DFT results

Crystal & Space group & System & Method & Volume per atom [A^3/atom] & observed \\
\hline
Na2SiO3 & Cmc2_1 & NM calculation & HSE06 hybrid DFT & 12.9 & Na2SiO3 (Cmc21): volume = 12.58 Å³/atom (diffraction) \\